Calculated properties

compound, space group, system, theory, remark, result, lab value
TiTaSi4, C2/m, -, PBEsol, -, density of states within about 0.4 eV of the Fermi energy 0.407 states/eV per atom, -
MgCd2S3, Imm2, -, PBE0@PBE, -, calculated lowest direct band-gap energy E_dir 3.448 eV, -
MoSSe, P-6m2, -, GFN1-xTB (tight binding), doubtful: it relaxed to a cell whose proportions differ from the given one's by over 8%, V/N 19.0 Å³ per atom, -
HfZrTi2O8, I-4m2, -, SevenNet-0 (machine-learned potential), -, V/N 12.6 Å³ per atom, -
aluminium antimonide (AlSb), Cmcm, uniaxial [010] strain of +1.5%, revPBE, -, V/N 25.1 Å³ per atom, unstrained AlSb (F-43m): volume = 28.86 Å³/atom (diffraction)
GaVC2, P6_3mc, -, PBEsol, -, volumetric mass density 5.042 g/cm³; ⟨d_NN⟩ 1.902 Å, -
Sn2Si3C5, R3m, +2% biaxial strain in the (10-10) plane, PBEsol, -, direction-averaged hole mass m_h (harmonic mean) 0.454 m_e; energy difference ΔE with respect to the unstrained lattice 12.45 meV atom⁻¹; avg. in-plane stress (+ = tension) 7.813 GPa, -
SnGe2SiO8, P3, -, PBE, -, calculated lowest direct band-gap energy E_dir 3.022 eV, -
B2 silver monofluoride, -, -, PBEsol, without LO-TO splitting, maximum zone-center phonon frequency (no LO-TO splitting) 154 cm^-1, "AgF (NaCl structure, Fm-3m): zone-centre TO phonon = 5.1 THz"
ScGa2AlN4, P-42m, "+1% biaxial strain parallel to (001), zero out-of-plane strain", PBE, -, direction-averaged hole mass m_h (harmonic mean) 1.691 m_e, -
sodium tetrafluoroscandate (NaScF4), R-3m, -, PBE, -, E_form -3.51 eV per atom, -
MnVO4, Cmmm, -, PET-OMat-S (machine-learned potential), -, Voigt–Reuss–Hill shear modulus 96.45 GPa; Hill Young's modulus E_H 249.8 GPa, -
SiGe, R-3m, uniaxial [11-20] strain of -2%, GFN1-xTB (tight binding), -, calculated bandgap 0.00 eV, "Si0.5Ge0.5 (alloy, amorphous): optical gap = 1.45 eV (film, hydrogenated a-Si,Ge:H, about 50 at.% Ge, glow discharge, Tauc plot)"
Sr7CaTi8O24, Pm-3m, -, PBE, -, V/N 12.2 Å³ per atom, -
lead oxymolybdate (Pb2MoO5), C2/m, uniaxial [010] strain of +2%, HSE06@PBE, -, calculated lowest direct band-gap energy E_dir 4.311 eV, -
B2 MgAg, Pm-3m, -, LDA, -, density of states within about 0.2 eV of the Fermi energy 0.271 states/eV per atom; mean magnitude of the group velocity on the Fermi surface 12.84 10⁵ m/s, -
Hg2SSe, R-3m, -, PBE, doubtful, E_form 0.01 eV per atom, -
NdFeAuSi3, P-6m2, -, PBE, -, spin polarization near the Fermi level 66.79 %; largest local magnetic moment (spin contribution) 3.065 Bohr magnetons, -
SiGe3O8, Immm, +1.5% biaxial strain in the (001) plane, PBE+D3(BJ), -, V/N 9.5 Å³ per atom, -
Ca2InTaO6, P4/mmm, -, MACE-MPA-0 (machine-learned potential), without LO-TO splitting, maximum zone-center phonon frequency (no LO-TO splitting) 801 cm^-1, -
NiCoSi2, P4/mmm, -, TPSS, -, density of states within about 0.2 eV of the Fermi energy 0.505 states/eV per atom; mean magnitude of the group velocity on the Fermi surface 4.005 10⁵ m/s, -
La2MnFeO6, Fm-3m, -, PBE, -, length of lattice vector a 7.800 Å; volumetric mass density 6.783 g/cm³; ⟨d_NN⟩ 2.090 Å, -
Sb4PO4I, C2/m, -, PBEsol, -, E_form -0.84 eV per atom, -
Cu4Zn, P-6m2, strained +5.4% in shear between [0001] and [11-20], PBE, -, ⟨d_NN⟩ 2.530 Å; smallest first-neighbour distance of zinc 2.569 Å; largest Zn–ligand distance in the first coordination shell 2.699 Å, -
CdZn5S3Se3, Cm, (001) plane strained biaxially by -0.5%, PBEsol, -, length of lattice vector a 14.55 Å; unit-cell parameter b 3.911 Å; c-axis lattice parameter 9.454 Å; volumetric mass density 4.952 g/cm³; ⟨d_NN⟩ 2.364 Å; smallest first-neighbour distance of zinc 2.308 Å, -
IrNi2AgAl4, P4/mmm, -, LDA, -, density of states within about 0.2 eV of the Fermi energy 0.418 states/eV per atom, -
WS3, Pm-3m, -, PET-OMAD-S (machine-learned potential), -, V/N 25.0 Å³ per atom, -
Ni, P63/mmc, -, MACE-MPA-0 (machine-learned potential), -, minimum optical phonon frequency ω_min at the Γ point (imaginary modes negative) 100.4 cm^-1, -
TiAl2, Cmmm, uniaxial [100] strain of -1.2%, PET-OMat-S (machine-learned potential), -, V/N 15.9 Å³ per atom, unstrained TiAl2 (Cmmm): volume = 16.09 Å³/atom (diffraction)
Ba2YNbO6, Fm-3m, -, PBE, -, V/N 15.4 Å³ per atom, volume = 14.99 Å³/atom (diffraction)
GaBP2, R3m, on the lattice of AlBP2, PET-OMat-S (machine-learned potential), -, Voigt–Reuss–Hill shear modulus 70.83 GPa; Hill Young's modulus E_H 172.0 GPa; elastic stiffness constant C11 186.4 GPa; elastic stiffness constant C12 43.99 GPa; elastic stiffness constant C13 49.97 GPa; elastic stiffness constant C33 250.0 GPa, -
NbVN2, Ama2, -, PBE, -, calculated bandgap 0.00 eV, -